Crystal  Symmetry  System  Theory  Remark  Result  measured
marcasite-type RuP2  -  -  DFT (LDA)  -  Voigt–Reuss–Hill shear modulus 152.5 GPa; Young's modulus E in the Hill approximation 370.3 GPa; Poisson's ratio νH in the Hill approximation 0.214; longitudinal acoustic velocity (polycrystalline average) 8.088 km/s; aggregate shear-wave velocity VS 4.878 km/s  -
rock-salt CaS  -  at 2 GPa  DFT-PBEsol  -  Voigt–Reuss–Hill shear modulus 44.96 GPa; Young's modulus E in the Hill approximation 111.1 GPa; C11 159.8 GPa; C12 25.10 GPa; C44 34.13 GPa  -
MgSrO2  P4/mmm  -  rigid-ion Morse (force field)  -  Voigt–Reuss–Hill shear modulus 54.96 GPa; Young's modulus E in the Hill approximation 138.3 GPa; Poisson's ratio νH in the Hill approximation 0.259; longitudinal acoustic velocity (polycrystalline average) 6.285 km/s; aggregate shear-wave velocity VS 3.586 km/s; elastic Debye temperature θD 492.5 K  -
Cu  -  at 4.5 GPa  PET-OMAD-S (machine-learned potential)  -  Voigt–Reuss–Hill shear modulus 57.85 GPa; Young's modulus E in the Hill approximation 156.2 GPa; C11 211.6 GPa; C12 155.1 GPa; C44 93.11 GPa; Poisson's ratio νH in the Hill approximation 0.350  Cu (A1, Fm-3m) at ambient pressure: C12 121.4 GPa (single crystal, 298 K, adiabatic); Cu (Fm-3m) at ambient pressure: shear modulus 48 GPa (polycrystal, 293 K), Young's modulus 130 GPa (soft), C44 75.7 GPa (single crystal, 298 K), Poisson's ratio 0.33 (polycrystal, cast); Cu (fcc, Fm-3m) at ambient pressure: C11 167 GPa (300 K, electromagnetic acoustic resonance)
MgGeN2  P3m1  -  PET-MAD-S 1.6 (machine-learned potential)  -  Voigt–Reuss–Hill shear modulus 83.70 GPa; Young's modulus E in the Hill approximation 208.6 GPa; C11 261.7 GPa; C12 90.21 GPa; C13 54.27 GPa; C33 311.1 GPa  -
B3NP2  Imm2  -  PET-OMat-S (machine-learned potential)  -  Voigt–Reuss–Hill shear modulus 182.5 GPa; Young's modulus E in the Hill approximation 415.4 GPa; Poisson's ratio νH in the Hill approximation 0.138; empirical Vickers hardness estimate 27.56 GPa; longitudinal acoustic velocity (polycrystalline average) 11.83 km/s; aggregate shear-wave velocity VS 7.669 km/s  -
NaCl-type RbH  -  -  DFT-PBEsol  -  Voigt–Reuss–Hill shear modulus 9.15 GPa; Young's modulus E in the Hill approximation 22.06 GPa; C11 28.39 GPa; C12 4.58 GPa; C44 7.66 GPa  -
In4As3N  P-43m  -  DFT-PBEsol  -  Voigt–Reuss–Hill shear modulus 25.30 GPa; Young's modulus E in the Hill approximation 67.47 GPa; maximum zone-centre vibrational frequency of the computational cell 408.9 1/cm; energy relative to the composition-weighted average of InAs and InN in their F-43m forms 125.4 meV/atom; Poisson's ratio νH in the Hill approximation 0.333; empirical Vickers hardness estimate 3.821 GPa  -
InAlAg2Te4  I-4  -  PET-OMAD-S (machine-learned potential)  -  Voigt–Reuss–Hill shear modulus 16.02 GPa; Young's modulus E in the Hill approximation 42.88 GPa; maximum zone-centre vibrational frequency of the computational cell 295.6 1/cm; energy relative to the composition-weighted average of AgInTe2 and AgAlTe2 in their I-42d forms 0.068 meV/atom; Poisson's ratio νH in the Hill approximation 0.338; longitudinal acoustic velocity (polycrystalline average) 3.389 km/s  -
WAs  I41md  -  PET-OMAD-S (machine-learned potential)  -  Voigt–Reuss–Hill shear modulus 73.75 GPa; Young's modulus E in the Hill approximation 198.3 GPa; C11 300.6 GPa; C12 206.2 GPa; C13 167.6 GPa; C33 248.6 GPa  -
tetragonal PtS  -  at 6 GPa  DFT-PBEsol  -  Voigt–Reuss–Hill shear modulus 29.51 GPa; Young's modulus E in the Hill approximation 83.85 GPa; C11 236.8 GPa; C12 86.65 GPa; C13 173.3 GPa  -
HfTaC2  P-3m1  -  SevenNet-0 (machine-learned potential)  -  Voigt–Reuss–Hill shear modulus 129.2 GPa; Young's modulus E in the Hill approximation 330.8 GPa; C11 401.9 GPa; C12 132.4 GPa; C13 156.7 GPa; C33 609.2 GPa  HfTaC2 (alloy, Fm-3m): Young's modulus 523.8 GPa
AuI  F-43m  -  DFT-PBEsol  -  Voigt–Reuss–Hill shear modulus 6.73 GPa; Young's modulus E in the Hill approximation 19.25 GPa; C11 51.82 GPa; C12 44.09 GPa; C44 9.74 GPa; Poisson's ratio νH in the Hill approximation 0.431  -
YLiSe2  R-3m  -  DFT-PBEsol  -  Voigt–Reuss–Hill shear modulus 28.24 GPa; Young's modulus E in the Hill approximation 70.22 GPa; C11 99.92 GPa; C12 27.55 GPa; C13 23.35 GPa  -
HgH2  P42/mnm  -  DFT-PBEsol  -  Voigt–Reuss–Hill shear modulus 6.38 GPa; Young's modulus E in the Hill approximation 16.56 GPa; C11 17.05 GPa; C12 13.47 GPa; C13 9.86 GPa  -
GaAuPAs  P3m1  -  SevenNet-0 (machine-learned potential)  doubtful: it relaxed to a cell whose proportions differ from the given one's by over 8%  Voigt–Reuss–Hill shear modulus 14.12 GPa; Young's modulus E in the Hill approximation 39.84 GPa; C11 96.88 GPa; C12 68.34 GPa; C13 57.70 GPa; C33 106.1 GPa  -
BiSc4Sb3  Pm-3m  -  PET-OMAD-S (machine-learned potential)  -  Voigt–Reuss–Hill shear modulus 36.05 GPa; Young's modulus E in the Hill approximation 91.64 GPa; maximum zone-centre vibrational frequency of the computational cell 215.0 1/cm; energy relative to the composition-weighted average of ScSb and ScBi in their Fm-3m forms 1.908 meV/atom; Poisson's ratio νH in the Hill approximation 0.271; longitudinal acoustic velocity (polycrystalline average) 4.268 km/s  -
NiIn2  I4/mcm  -  MACE-MPA-0 (machine-learned potential)  -  Voigt–Reuss–Hill shear modulus 34.90 GPa; Young's modulus E in the Hill approximation 90.13 GPa; C11 136.5 GPa; C12 66.01 GPa; C13 40.80 GPa; C33 97.01 GPa  -
antifluorite K2Se  Fm-3m  -  DFT-PBEsol  -  Voigt–Reuss–Hill shear modulus 8.83 GPa; Young's modulus E in the Hill approximation 22.77 GPa; C11 31.43 GPa; C12 11.38 GPa; C44 8.11 GPa; maximum zone-centre vibrational frequency of the computational cell 154.3 1/cm  -
layered LiCoO2  R-3m  -  PET-OMAD-S (machine-learned potential)  -  Voigt–Reuss–Hill shear modulus 89.36 GPa; Young's modulus E in the Hill approximation 225.0 GPa; C11 379.8 GPa; C12 105.5 GPa; C13 59.88 GPa; C33 238.1 GPa  shear modulus 80 GPa (pulse-echo ultrasound), Young's modulus 198 GPa (pulse-echo ultrasound)
half-Heusler PdMgSb  -  -  PET-OMAD-S (machine-learned potential)  -  Voigt–Reuss–Hill shear modulus 28.05 GPa; Young's modulus E in the Hill approximation 75.72 GPa; C11 115.5 GPa; C12 68.23 GPa; C44 31.43 GPa; Poisson's ratio νH in the Hill approximation 0.350  -
GaInN2  P-4m2  -  DFT-PBEsol  -  Voigt–Reuss–Hill shear modulus 73.93 GPa; Young's modulus E in the Hill approximation 192.0 GPa; C11 282.5 GPa; C12 60.43 GPa; C13 130.3 GPa  -
ZnHgMgTe3  P3m1  -  PET-OMAD-S (machine-learned potential)  -  Voigt–Reuss–Hill shear modulus 12.98 GPa; Young's modulus E in the Hill approximation 35.15 GPa; C11 59.76 GPa; C12 30.69 GPa; C13 27.10 GPa; C33 71.38 GPa  -
Cu2BaSe2  I4/mmm  -  PET-OMAD-S (machine-learned potential)  -  Voigt–Reuss–Hill shear modulus 23.74 GPa; Young's modulus E in the Hill approximation 62.88 GPa; C11 107.0 GPa; C12 25.45 GPa; C13 45.14 GPa; C33 91.42 GPa  -
Ti2HfN3  I4/mmm  -  PET-OMAD-S (machine-learned potential)  -  Voigt–Reuss–Hill shear modulus 153.8 GPa; Young's modulus E in the Hill approximation 382.6 GPa; C11 462.0 GPa; C12 204.8 GPa; C13 96.70 GPa; C33 520.3 GPa  -
L12 Pd3Sn  Pm-3m  on the lattice of Pd3Pb  rev-vdW-DF2  -  Voigt–Reuss–Hill shear modulus 45.01 GPa; Young's modulus E in the Hill approximation 119.3 GPa; C11 161.6 GPa; C12 90.53 GPa; C44 52.71 GPa; Poisson's ratio νH in the Hill approximation 0.326  -
AlAu2Ti  Fm-3m  -  PET-OMAD-S (machine-learned potential)  -  Voigt–Reuss–Hill shear modulus 27.92 GPa; Young's modulus E in the Hill approximation 78.64 GPa; C11 154.6 GPa; C12 137.2 GPa; C44 57.64 GPa; Poisson's ratio νH in the Hill approximation 0.408  -
InAgSe2  R-3m  -  PET-OMAD-S (machine-learned potential)  -  Voigt–Reuss–Hill shear modulus 24.09 GPa; Young's modulus E in the Hill approximation 64.73 GPa; C11 105.2 GPa; C12 50.29 GPa; C13 54.99 GPa; C33 89.99 GPa  -
Al2RhNi  P4/mmm  -  PET-OMAD-S (machine-learned potential)  -  Voigt–Reuss–Hill shear modulus 72.31 GPa; Young's modulus E in the Hill approximation 190.4 GPa; C11 245.1 GPa; C12 119.5 GPa; C13 155.9 GPa; C33 202.1 GPa  -
AlSc3N4  I4/mmm  -1% biaxial strain in the (001) plane  DFT-PBEsol  -  Voigt–Reuss–Hill shear modulus 172.9 GPa; Young's modulus E in the Hill approximation 415.5 GPa; C11 458.6 GPa; C12 122.2 GPa; C13 128.0 GPa  -
tetragonal MoBaO4  -  -  PET-OMAD-S (machine-learned potential)  -  Voigt–Reuss–Hill shear modulus 23.93 GPa; Young's modulus E in the Hill approximation 63.34 GPa; C11 91.90 GPa; C12 53.73 GPa; C13 42.76 GPa; C33 79.51 GPa  -
zinc-blende InP  F-43m  -0.5% biaxial strain in the (001) plane  DFT-PBEsol  -  Voigt–Reuss–Hill shear modulus 32.03 GPa; Young's modulus E in the Hill approximation 83.04 GPa; strain energy Es 0.355 meV/atom; average in-plane normal stress (+ tensile, − compressive) -0.451 GPa; Poisson's ratio νH in the Hill approximation 0.296  unstrained InP (F-43m): shear modulus 34.3 GPa (isotropic average of measured elastic constants), Young's modulus 95 GPa (polycrystal), Poisson's ratio 0.292 (isotropic average of measured elastic constants)